Calculated properties

Zn3SSeTe [Imm2] was studied in LDA, where its computed E_g^dir equals 1.066 eV.

Within r2SCAN, AlN [F-43m] (-0.75% uniaxial strain along [111]) (remark: without LO-TO splitting) is found to have a top zone-centre optical mode of 678 1/cm. Measurements on AlN (F-43m) find a highest zone-centre phonon of 646 cm⁻¹ (film, infrared spectroscopic ellipsometry).

germanium ditelluride [#60] was studied in SG4 (remark: doubtful: it relaxed to a cell whose proportions differ from the given one's by over 8%), where its volume per atom equals 26.9 Å³/atom.

Within r2SCAN, cobalt monoboride [#62] (under biaxial strain of -0.8% in the (001) plane) is found to have an a of 5.073 Å, a cell parameter along the b axis of 3.020 Å, a c of 3.908 Å, a volumetric mass density of 7.738 g cm⁻³, an avg. NN distance r_NN of 1.945 Å and a minimum first-shell distance around B of 1.829 Å. As measured, CoB (Pnma) has a = 5.243, b = 3.037, c = 3.948 Å (diffraction, on the paper's own axes). As measured, unstrained CoB (Pnma) has a density of 7.32 g/cm³ (theoretical density).

Within HSE06, TaNb2Mn3 [#123] is found to have a lowest zone-centre optic mode frequency (negative when imaginary) of 103.0 1/cm.

Within r2SCAN, TaCr2N [#65] is found to have a lowest zone-centre optic mode frequency (negative when imaginary) of 148.1 1/cm.

Na2CuRhCl6 [#146] was studied in HSE06 (remark: without LO-TO splitting), where its top zone-centre optical mode equals 328 1/cm.

Within PBEsol, ZnO [P63mc] (-1% biaxial strain in the (11-20) plane) is found to have a computed E_g^dir of 0.609 eV. Measurements on unstrained ZnO (hexagonal, P63mc) find a band gap of 3.3 eV.

Within MACE-MPA-0 (machine-learned potential), CsAuTe [Cmcm] is found to have a volume per atom of 45.2 Å³/atom. As measured, CsAuTe (Pmma) has a volume of 39.55 Å³/atom (diffraction).

Within SCAN0, Ga2NAs [P-4m2] is found to have a computed energy band gap of 1.41 eV.

Within HSE12, stannite copper cadmium germanium selenide is found to have a computed E_g^dir of 1.202 eV. Experiment gives it a band gap of 1.2 eV (tetragonal stannite, single crystal, 300 K, optical absorption).

Within HSE06+D3, O1-NiO2 [P-3m1] (+1.5% shear strain between [11-20] and [0001]) is found to have a computed energy band gap of 2.65 eV.